Calculated properties

compound  space group  system  functional  remark  mean atomic volume [Å³/atom]  measured
TiWHf2O8  C2/m, #12  biaxial ε_∥ = -0.8%, (010) plane  GGA-PBE  -  11.9  -
SnNbPb2O6  P4mm, #99  -  MACE-MPA-0 (machine-learned potential)  doubtful: it relaxed to a cell whose proportions differ from the given one's by over 8%  15.6  -
TiFeH2  Cmmm  -0.8% biaxial strain in the (001) plane  CHGNet 0.3.0 (machine-learned potential)  -  7.4  unstrained TiFeH2 (P2/m): volume 7.78 Å³/atom (diffraction)
SnGe2Te3  P-3m1, #164  biaxial ε_∥ = +2%, (0001) plane  r²SCAN  -  29.1  -
HgCdSeTe  Pmm2, #25  -  PBEsol+D3(BJ)  -  30.6  -
MnCuAs  Pmm2, #25  -  SevenNet-l3i5 (machine-learned potential)  -  14.3  -
Sn6Ge3Si  R3m, #160  -  GGA-PBE  -  31.1  -
YAlO3  R-3c  -  GGA-PBEsol  -  10.1  YAlO3 (P63/mmc): volume 12.34 Å³/atom (diffraction)
δ′-niobium(III) nitride  -  -  GGA-PBE  -  10.9  volume 10.55 Å³/atom (diffraction)
Al2Ta7TiC6  P3m1, #156  biaxial ε_∥ = -1%, (0001) plane  PET-OMAD-S (machine-learned potential)  -  12.4  -
TiZrMgBaO6  F-43m, #216  -  PBE+U  -  13.4  -
AlGaLu2S5O  Cm, #8  -  MACE-MPA-0 (machine-learned potential)  -  19.9  -